Calculated properties

r²SCAN+SOC run on Si3As4 (space group P-43m), same cell size and shape as Ge3As4 finished: G_VRH = 38.69 GPa, Young's modulus (Voigt–Reuss–Hill average) = 91.17 GPa, c11 = 86.69 GPa, c12 = 27.44 GPa, c44 = 46.27 GPa
DFT-PBE run on LuCoSi3 (space group Cmmm) finished: largest single-site spin moment (m_max) = 0.000 Bohr magnetons
DFT-PBE run on VCr2O6 (space group P42/mnm) (remark: doubtful: it includes the strain energy of another functional's geometry) finished: ΔE_f = -2.15 eV per atom
DFT-PBEsol run on ScGaO3 (space group R3c) finished: electron effective mass = 0.48 m_0
PET-MAD-S 1.6 (machine-learned potential) run on TiSiC2 (space group P3m1) finished: cell volume per atom = 11.7 Å³/atom
DFT-PBE run on YIn2N3 (space group Immm), -0.8% biaxial strain in the (001) plane finished: longest N bond length in the first coordination shell = 2.405 Å, out-of-plane strain normal to (001) = 0.466 %
optB88-vdW run on TlAlSSe (space group R3m), +1.5% biaxial strain parallel to (0001) (remark: doubtful: the gap is so narrow that the bands may be crossed or inverted) finished: calculated minimum direct band gap = 1.357 eV
vdW-DF-cx run on Mo2CSi (space group R-3m) (remark: doubtful: it includes the strain energy of another functional's geometry) finished: ΔE_f = -0.14 eV per atom
DFT-PBE run on Cd2STe (space group P-4m2), +1.5% biaxial strain parallel to (110) (remark: without LO-TO splitting) finished: highest phonon wavenumber at q = 0 (without LO–TO splitting) = 216 cm⁻¹
DFT-PBEsol run on Al2PAs (space group R3m), +1% (0001) biaxial strain, out-of-plane dimension fixed finished: E_strain = 2.493 meV atom⁻¹, mean in-plane stress σ_∥ (positive = tensile) = 1.872 GPa
DFT-PBE run on MgZn2O3 (space group Cm), Cm site ordering, fraction of unlike pairs = 39% finished: calculated bandgap energy = 1.43 eV; vs expt.: MgZn2O3 (alloy, P63mc): band gap 3.99 eV (film, optical transmission)
DFT-PBEsol run on germanium dioxide (GeO2) (space group P1) finished: ρ = 2.963 g/cm³, average nearest-neighbor distance = 1.748 Å, lattice parameter a = 5.157 Å, b = 7.440 Å, unit-cell edge length c = 7.446 Å, average Ge-site bond length (4 nearest neighbors) = 1.754 Å; vs expt.: GeO2 (α, tetragonal, P42/mnm): density 6.239 g/cm³ (293 K)
DFT-PBE run on gray tin (tin), +1.6% strain along [001], no Poisson relaxation finished: calculated bandgap energy = 0.00 eV; vs expt.: unstrained Sn (α, Fd-3m): band gap 0.0 eV (0 K)
DFT-PBE run on nickel fluoride (NiF2), 2D sheet finished: average nearest-neighbor distance = 2.041 Å, thickness between the outermost atoms = 1.971 Å, lattice parameter a = 3.097 Å, average F-site bond length (3 nearest neighbors) = 2.041 Å
DFT (LDA) run on Na2V3S6Te (space group P-62m) finished: cell volume per atom = 17.8 Å³/atom
DFT-PBE run on Fe3GaB (space group Pm-3m), spin polarization neglected finished: cell volume per atom = 10.9 Å³/atom
RPBE run on In2Al3P3As2 (space group R3m), +0.8% biaxial strain in the (0001) plane finished: cell volume per atom = 25.2 Å³/atom
DFT (LDA) run on NbV (space group Pm-3m), on the lattice of NbW (remark: doubtful) finished: largest single-site spin moment (m_max) = 0.000 Bohr magnetons
DFT (LDA) run on InAg7S4 (space group C2/m) finished: lowest optical phonon frequency at Γ (imaginary shown as negative) = 33.05 cm⁻¹
DFT-PBE run on Re2Se3Te, 2D sheet finished: Fermi-level density of states = 0.278 states/eV per atom
DFT-PBEsol run on Bi2TiAlO6 (space group Amm2), uniaxial [010] strain of +2% finished: D(E) averaged from about 0.2 eV below to about 0.2 eV above E_F = 0.370 states/eV per atom, spin polarization near the Fermi level = 40.29 %, largest single-site spin moment (m_max) = 0.357 Bohr magnetons, E_strain = 2.616 meV atom⁻¹, σ (uniaxial, tension positive) = 3.737 GPa
CHGNet 0.3.0 (machine-learned potential) run on Na2CrFeF6 (space group C2/m) finished: cell volume per atom = 12.4 Å³/atom
PET-OMAD-S+D3(BJ) (machine-learned potential) run on BiSb3Se3Te3 (space group R3m), -0.75% biaxial strain parallel to (001) finished: E_strain = 0.446 meV atom⁻¹, mean in-plane stress σ_∥ (positive = tensile) = -0.337 GPa
DFT-PBEsol run on Hf3ZrO8 (space group Pmm2), at 6 GPa finished: cell volume per atom = 10.7 Å³/atom
DFT-r2SCAN run on GeSb2Se2Te2, 2D sheet, uniaxially strained in-plane by -1%, normal to a shortest lattice vector (remark: doubtful) finished: E_vac − E_VBM = 4.50 eV
DFT (LDA) run on 3R-niobium disulfide finished: cell volume per atom = 18.0 Å³/atom
DFT-r2SCAN run on Mn2CoNi (space group Pmmm) (remark: doubtful: it includes the strain energy of another functional's geometry) finished: ΔE_f = -0.04 eV per atom
DFT-PBEsol run on GaTaN2O (space group C2/m) finished: cell volume per atom = 12.0 Å³/atom
DFT-PBE run on PtSiCSn (space group R3m), same cell size and shape as PbSiCSn (remark: doubtful) finished: D(E) averaged from about 0.2 eV below to about 0.2 eV above E_F = 0.288 states/eV per atom
DFT-PBEsol run on aluminum tantalate (AlTaO4) (space group Cmc21), -1.5% biaxial strain parallel to (001) (remark: doubtful) finished: electron effective mass = 2.18 m_0
DFT-r2SCAN run on RbO3Cl (space group R3m), uniaxial [1-100] strain of -0.8% finished: calculated minimum direct band gap = 5.845 eV
DFT-PBEsol run on Hf3NbFe8 (space group P3m1), uniaxial [0001] strain of +1.6% finished: D(E) averaged from about 0.4 eV below to about 0.4 eV above E_F = 0.911 states/eV per atom, spin polarization near the Fermi level = -3.26 %, largest single-site spin moment (m_max) = 2.057 Bohr magnetons